Simulation summary

- GeS in Pbcn: r2SCAN+rVV10 net magnetization 0.00 μ_B/atom
- B2FeNiW2 in Pmn2_1: r²SCAN maximum atomic magnetic moment μ_max 1.75 Bohr magnetons, net magnetization 0.00 T, spin polarization ratio at the Fermi energy (absolute value) 0.00 %, energy by which FM order is favored over the best competing order -23 meV per magnetic atom
- ReTa3 in Immm: GGA-PBEsol modulus of rigidity (G) 98 GPa, elastic modulus 261 GPa
- Ir7Mn3Si6 in R-3m: r²SCAN (remark: the magnetic order is undecided) maximum atomic magnetic moment μ_max 3.90 Bohr magnetons, net magnetization 0.60 T, spin polarization ratio at the Fermi energy (absolute value) 37 %, energy by which FM order is favored over the best competing order 4 meV per magnetic atom
- IrO32Sr12Ta7 in P1: HSE06 heat of formation -2.89 eV/atom
- C5Hf2Lu4 in P-3m1: r²SCAN cell volume per atom 15.4 Å³ per atom
- CeCoTm2 in Pnma: r²SCAN mean energy for a set of vacant lattice sites 1.88 eV
- HN5Th4 in P2/m: r²SCAN density 10.11 g/cm^3, energy relative to competing phases 20 meV/atom, energy of cohesion 6.71 eV/atom
- ordered Na0.5Li0.5BiO3 in P-1: HSE06 calculated bandgap energy 2.73 eV
- Pt2Re in P6_3/mmc, (10-11) face: r²SCAN γ_surf 2.22 J/m²
- Ge2Mn7Si in I4/mmm: r²SCAN maximum atomic magnetic moment μ_max 3.79 Bohr magnetons, net magnetization 0.00 T, spin polarization ratio at the Fermi energy (absolute value) 0.00 %, energy by which FM order is favored over the best competing order -82 meV per magnetic atom
- AgGe2Ti in P-1: r²SCAN net magnetization 0.00 μ_B/atom
- KLa4P3Te2 in R-3m: the study of doping limits (r2SCAN, against HSE06's band edges) Fermi-level limit for hole doping, measured upward from the top of the valence band 0.47 eV, n-type Fermi-level pinning position below the conduction band edge -1.31 eV
- Al2Mn2Si in P4/nmm, (001) face, slab: large: BEEF-vdW, on RPBE's structures energy of adsorption Ead of hydrogen at the BEEF-vdW level -0.49 eV, energy of adsorption Ead of sulfur at the BEEF-vdW level -1.76 eV, E_ads(H) − E_ads(S) (BEEF-vdW) 1.28 eV
- Be6PbGe5P12 in C2: r²SCAN calculated Eg (with SOC) 0.74 eV
- In5NaS4Se4 in F-43m: r2SCAN+rVV10 modulus of rigidity (G) 13 GPa, elastic modulus 35 GPa
- GdFeO3-type O3RuSr: r²SCAN cell volume per atom 12.5 Å³ per atom; vs lab value: volume 12.08 Å³/atom (diffraction)
- Ca3Al2As4 in Pnnm, interstitial H: the study of a defect (r2SCAN+rVV10, against HSE06's band edges) E_f(defect) at EF = (EV + EC)/2 for the most favorable chemical potentials 1.42 eV
- Al5As3S2Se in Pmc2_1, germanium incorporated on the arsenic sublattice: r2SCAN+rVV10, against HSE06's band edges EC − ED 2.30 eV, acceptor level above the VBM 0.84 eV, depth of the deepest CTL from the closest band edge 0.84 eV, acceptor-related emission peak energy 1.90 eV, classical capture barrier 2.39 eV
- Ca2Pb4S7Sr in I4/mmm: derived from a search for surface states (r2SCAN+rVV10) surface-to-bulk band gap ratio (semilocal DFT) 99 %
- CNV6 in P-1: r²SCAN compression modulus 236 GPa
- Ruddlesden–Popper Al2Nd2O7Sr: HSE06 (remark: without spin-orbit coupling) HSE06 conduction-band complexity factor 1, HSE06 electron effective mass along the lightest direction 0.53 mₑ, HSE06 conduction-band effective mass in the heavy-mass direction 0.78 mₑ, smallest HSE06-calculated vertical energy difference between the electron band and the next band near the CB edge 1.59 eV, assured electron complexity factor (HSE06) 1, assured m*_DOS,e (HSE06) 0.58 mₑ
- Fe3Mn3Si2Zr4 in P-6m2: r²SCAN maximum atomic magnetic moment μ_max 2.85 Bohr magnetons, net magnetization 0.35 T, spin polarization ratio at the Fermi energy (absolute value) 0.00 %, energy by which FM order is favored over the best competing order -45 meV per magnetic atom
- ScSbSe3 in R3m, (0001) surface: r2SCAN+rVV10 (remark: may be polar) γ_surf 0.24 J/m²
- Ba2MnPt2 in P-3m1: r2SCAN+rVV10 exfoliation energy normalised by in-plane area 34.9 meV Å⁻², exfoliation energy per unit area without the van der Waals term 26.5 meV Å⁻²
- C9GeSi8 in P3m1, interstitial hydrogen atom: the study of a defect (r2SCAN+rVV10, against HSE06's band edges) E_f(defect) at EF = (EV + EC)/2 for the most favorable chemical potentials 2.95 eV, defect formation energy of interstitial hydrogen in the +1 charge state for EF at the top of the valence band 1.63 eV
- Ba5O6Sr in C2/m: r²SCAN modulus of rigidity (G) 39 GPa, elastic modulus 101 GPa
- AsBaMn2N in Cmcm, (112) face: r²SCAN (remark: on (112), N next to Ba and Mn, H to N) energy of dissociatively adsorbed NH3 with adjacent fragments, using the r²SCAN functional -1.39 eV
- Mg5N3 in Cmcm: r2SCAN+rVV10 (remark: the magnetic order is undecided) maximum atomic magnetic moment μ_max 0.11 Bohr magnetons, net magnetization 0.08 T, spin polarization ratio at the Fermi energy (absolute value) 69 %
- Ba4PtSe3 in Pm-3m: r2SCAN+rVV10 cell volume per atom 35.1 Å³ per atom
- CdGa4O12Sc2Ti in P-1: r²SCAN electronic contribution to the dielectric constant 4.09, lowest optical phonon frequency ω_opt(Γ) 61 1/cm, highest zone-centre phonon wavenumber with the longitudinal-optical (LO) correction 818 1/cm
- Ba5F12Tl2 in R-3m: r2SCAN+rVV10 modulus of rigidity (G) 16 GPa, elastic modulus 42 GPa